Simulation summary

HfZrCAs (P4/mmm) was studied in SevenNet-0 (machine-learned potential), where its formation energy equals -0.59 eV per atom.
Within PW91, Lu2ZrB6 (R-3m) is found to have a density of states within about 0.4 eV of the Fermi level of 0.247 states/eV per atom.
Within PET-OMAD-S (machine-learned potential), half-Heusler ScPtSb is found to have a bulk modulus of 110 GPa.
half-Heusler YPtSb was studied in r2SCAN meta-GGA, where its volume equals 23.8 Å³ per atom. In experiments on it, the volume is 23.05 Å³/atom (diffraction).